With HSE, we obtain for Rb2VNbO6 in Fm-3m (on the lattice of Rb2TaNbO6) a calculated band-gap energy of 1.49 eV.
With HSE06+D3(BJ), we obtain for ordered AlP0.25As0.5Sb0.25 in R3m a calculated Eg (direct) of 1.400 eV.
Calculations on ordered Mg0.75Zn0.25O in R-3m with GGA-PBEsol yield an energy per atom referenced to the P4/mmm structure of 2.52 meV/atom.
With GGA-PBE, we obtain for Mn2PCl in R3m a ΔEf of -0.40 eV per atom.
With MACE-MPA-0 (machine-learned potential), we obtain for GST-124 in R-3m (-0.5% biaxial strain in the (0001) plane) a cell volume per atom of 30.3 A^3/atom.
Calculations on NbWNiSi6 in I4mm with PET-OMat-S (machine-learned potential) (remark: without LO-TO splitting) yield a maximum zone-center phonon frequency (no LO-TO splitting) of 494 1/cm.
With MEAM (force field), we obtain for Mg2Al5 in I4/mmm (-1.2% uniaxial strain along [110]) an energy difference ΔE with respect to the unstrained lattice of 0.438 meV/atom and a uniaxial normal stress (compression negative) of -0.637 GPa.
Calculations on ordered Ta0.5Nb1.5CN in Pmm2 (-2.25% biaxial strain in the (100) plane) with GGA-PBE (remark: doubtful: the k-mesh, or the interpolation on it, may be too coarse) yield a density of states within about 0.2 eV of the Fermi energy of 0.440 states/eV per atom.
Calculations on ordered Ge0.5Sn0.25Si0.25O2 in Immm with MACE-MPA-0 (machine-learned potential) (remark: without LO-TO splitting) yield a maximum zone-center phonon frequency (no LO-TO splitting) of 823 1/cm.
With PBE+D3(BJ), we obtain for WS2 in P63/mmc (+2% biaxial strain in the (0001) plane) an energy difference ΔE with respect to the unstrained lattice of 12.64 meV/atom and a ⟨σ∥⟩ (tension positive) of 5.617 GPa.
Calculations on VMnZn6 in P4/mmm (-2.4% biaxial strain in the (001) plane) with GGA-PBEsol (remark: doubtful) yield a lattice parameter a of 3.682 Å, a unit-cell edge length c of 7.552 Å, a density of 8.081 g/cm³, an avg. NN distance rNN of 2.603 Å, a shortest Mn–neighbor distance in the first coordination shell of 2.603 Å and a longest Mn bond length in the first coordination shell of 2.617 Å.
With GGA-PBEsol, we obtain for FeMnSSe in R3m (remark: doubtful) a density of states within about 0.2 eV of the Fermi energy of 0.484 states/eV per atom and an electron spin polarization in an energy window around EF of 46.33 %.
In experiments on SiO2 (P3221), the formation enthalpy is -3.1471 eV/atom (alpha quartz). With r²SCAN, we obtain for alpha-quartz silicon dioxide in P3221 (remark: doubtful: it includes the strain energy of another functional's geometry) a ΔEf of -3.05 eV per atom.
Calculations on SrPbZr2O6 in I4mm with GGA-PBE yield an electron band mass of 0.46 m_0.
Calculations on HfSSe in P-6m2 with PBE+D3(BJ) yield a cell volume per atom of 22.8 A^3/atom.
With GGA-PBE, we obtain for LaYLu2O6 in Pm (+2% uniaxial strain along [100]) a hole effective mass mh* harmonically averaged over directions of 1.095 m_0, an energy difference ΔE with respect to the unstrained lattice of 1.884 meV/atom and a uniaxial normal stress (compression negative) of 2.290 GPa.
Calculations on Mg2PdZn in P4/mmm (+0.5% uniaxial strain along [001]) with revTPSS yield a cell volume per atom of 16.3 A^3/atom.
Measurements on Pd (Fm-3m) find a C44 of 71.7 GPa (single crystal, 300 K, adiabatic), a Poisson's ratio of 0.393 (polycrystal, 291 K, cast), a longitudinal speed of sound of 4.64 km/s (cubic, 0 K), a transverse speed of sound of 1900 m/s (fcc) and a Debye temperature of 275 K (fcc, calorimetric, approximate). Calculations on palladium with GGA-PBE yield an elastic stiffness c44 of 63.80 GPa, a ν (Hill average) of 0.384, an isotropic aggregate VP of 4.413 km/s, a transverse sound velocity vt of the polycrystalline aggregate of 1.915 km/s and a Debye temperature from elastic wave velocities of 259.3 K.
As measured, ReO3 (Pm-3m) has a volume of 13.02 Å³/atom (diffraction). Calculations on cubic rhenium(VI) oxide in Pm-3m with SCAN yield a cell volume per atom of 13.1 A^3/atom.
Calculations on WVS2Te2 in P-6m2 with GGA-PBE yield a total magnetic moment per atom of 0.15 Bohr magnetons per atom.
Calculations on a nanosheet of CrMoO6 with GGA-PBE (remark: doubtful) yield an E_vac − EF of 7.90 eV.
With GGA-PBEsol, we obtain for PbPdCo2O4 in P2/m (-1.5% uniaxial strain along [010]) a density of states within about 0.2 eV of the Fermi energy of 0.309 states/eV per atom, an energy difference ΔE with respect to the unstrained lattice of 2.311 meV/atom and a uniaxial normal stress (compression negative) of -4.188 GPa.
With MACE-MPA-0 (machine-learned potential), we obtain for Mg6S4TeSe in R3 a GH of 14.78 GPa, a Young's modulus (Voigt–Reuss–Hill average) of 40.06 GPa, an elastic stiffness c11 of 69.78 GPa, an elastic stiffness c12 of 43.28 GPa, an elastic stiffness c13 of 30.73 GPa and an elastic stiffness c33 of 67.32 GPa.
Calculations on Pd2Au7Sn3 in P3m1 with GGA-PBEsol yield a density of 15.06 g/cm³, an avg. NN distance rNN of 2.789 Å, a lattice parameter a of 4.625 Å, a unit-cell edge length c of 11.59 Å and an average distance from the Au site to its first coordination shell of 2.956 Å.